First-principles data

We ran r2SCAN on LuYAl2O6 (space group P4/mmm) and found that its hole effective mass (harmonic mean over directions) is 0.750 mₑ.
We ran LDA on GaMn (space group Pm-3m) (fixed MnNi cell) and found that its net magnetic moment μ is 0.00 μB/atom.
We ran revPBE on B1 RbBr and found that its relative permittivity εr (electronic contribution, averaged over directions) is 2.320, its directionally averaged long-wavelength refractive index is 1.523 and its birefringence n∥ − n⊥ relative to the optic axis is 0.000. Measurements on it find an electronic permittivity of 2.33 (rock-salt, square of optical refractive index) and a refractive index of 1.5646 (rock-salt, at 486 nm).
When YLuSi2O7 (space group C2/c) is calculated with mBJ, the calculated minimum direct energy gap is 7.125 eV.
We ran PBE+D3 on Al2In4Sb3As3 (space group Pmm2) and found that its cell volume per atom is 30.3 Å3/atom.
When Ca6O4SeS (space group P-3m1) is calculated with PBE+D3(BJ), the hole effective mass (harmonic mean over directions) is 0.576 mₑ.
When ZrHfO4 (space group Pmmn) (+0.8% equibiaxial strain in (001)) is calculated with HSE06@PBE, the calculated band gap is 6.09 eV.
We ran GFN1-xTB (tight binding) on SiGe (space group P-6m2) (-1.6% equibiaxial strain in (0001)) and found that its cell volume per atom is 22.7 Å3/atom.
When HgCd4S5 (space group P3m1) (+0.8% uniaxial strain parallel to [0001]) is calculated with Stillinger-Weber (force field), the cell volume per atom is 25.0 Å3/atom.
We ran EAM (force field) on L12 Ni3Pd (space group Pm-3m) and found that its cell volume per atom is 12.0 Å3/atom.
When Sn2InNi (space group P-6m2) (fixed AuInSn2 cell) is calculated with r2SCAN+rVV10 (remark: doubtful), the density of states N(E) averaged over approximately EF ± 0.2 eV is 0.682 states/eV per atom.
When Ga2InAl5Sb2As6 (space group Pm) (under uniaxial strain of +2% in the [010] direction, other dimensions fixed) is calculated with r2SCAN+rVV10, the hole effective mass (harmonic mean over directions) is 0.309 mₑ.
When parascandolaite (MgKF3) (under uniaxial strain of +3% in the [110] direction, other dimensions fixed) is calculated with PBEsol, the average distance from each atom to its closest neighbor is 2.169 Å, the shortest center-to-vertex distance in the K coordination polyhedron is 2.818 Å and the maximum first-shell K–neighbour separation r_max is 2.902 Å.
We ran PBE0@PBE on Mg4SSeTe2 (space group Pm) and found that its calculated minimum direct energy gap is 2.998 eV.
When In4Al2P3As3 (space group P3m1) is calculated with RPBE, the hole effective mass (harmonic mean over directions) is 0.157 mₑ.
When GaInP2 (space group P-4m2) (fixed InGaAs2 cell) is calculated with PET-OMAD-S+D3(BJ) (machine-learned potential), the polycrystalline shear modulus in the Voigt-Reuss-Hill approximation is 33.68 GPa, the Young's modulus (Voigt–Reuss–Hill average) is 80.64 GPa, the C11 is 96.10 GPa, the C12 is 8.87 GPa, the C13 is 27.51 GPa and the C33 is 79.51 GPa.
When CdCl2-type NiCl2 (space group R-3m) (-4.5% equibiaxial strain in (0001)) is calculated with LDA, the net magnetic moment μ is 0.67 μB/atom.
When Nb3Se4 (space group P63/m) is calculated with PET-MAD-S 1.6 (machine-learned potential), the C44 is 60.32 GPa, the Poisson's ratio (Hill) is 0.220, the longitudinal wave velocity of the polycrystalline aggregate is 4.595 km s⁻¹, the transverse acoustic velocity vT in polycrystalline form is 2.752 km s⁻¹ and the Debye temperature derived from elastic moduli is 323.1 K.
When Lu2MgO4 (space group I4/mmm) is calculated with HSE06@PBE, the calculated minimum direct energy gap is 5.406 eV.
We ran PBEsol on Ba6SiGeO10 (space group I-42m) ((110) biaxial strain, ε∥ = +1%, ε⊥ = 0) and found that its calculated minimum direct energy gap is 3.023 eV.
We ran PBE+U on Fe2Mn2EuGe2 (space group Pmn21) and found that its ΔEf is -0.13 eV per atom.
We ran PET-OMAD-S (machine-learned potential) on Na3PS2Se2 (space group Fmm2) (remark: without LO-TO splitting) and found that its highest optical phonon frequency at Γ is 526 1/cm.
We ran vdW-DF-cx on TiSiO4 (space group Pmma) and found that its cell volume per atom is 20.8 Å3/atom.
When ZrPtSe4 (space group C2/m) is calculated with rev-vdW-DF2, the ΔEf is -0.77 eV per atom.
We ran MACE-MPA-0 (machine-learned potential) on ScKO2 (space group R-3m) (-0.8% equibiaxial strain in (0001)) and found that its cell volume per atom is 14.0 Å3/atom.
When AlAgO2 (space group Pna21) is calculated with LDA, the calculated band gap is 0.75 eV. Experimentally, it has a band gap of 2.8 eV (powder).
When h-BN (space group P63/mmc) (-1% biaxial strain in the (0001) plane) is calculated with LDA, the total energy per atom referenced to zero strain is 6.479 meV/atom and the mean in-plane stress (negative in compression) is -12.44 GPa.
We ran LDA on In3Cu (space group Immm) (remark: doubtful) and found that its mean Fermi velocity ⟨vF⟩ is 10.76 10⁵ m/s.
We ran TPSS on NiKPS4 (space group P42/mnm) (+3% equibiaxial strain in (001)) (remark: doubtful) and found that its hole effective mass (harmonic mean over directions) is 4.793 mₑ.
We ran HSE06@PBE on Ge2SSe (space group Pmn21) and found that its calculated band gap is 1.31 eV. In experiments on Ge2SSe (alloy, Pnma), the band gap is 1.38 eV (polarised absorption and photoreflectance).
When Na (space group Im-3m) is calculated with WC, the density of states N(E) averaged over approximately EF ± 0.2 eV is 0.468 states/eV per atom and the mean Fermi velocity ⟨vF⟩ is 10.58 10⁵ m/s.
When BiAlPb2O6 (space group Fm-3m) is calculated with PBE (remark: doubtful: it includes the strain energy of another functional's geometry), the ΔEf is -1.32 eV per atom.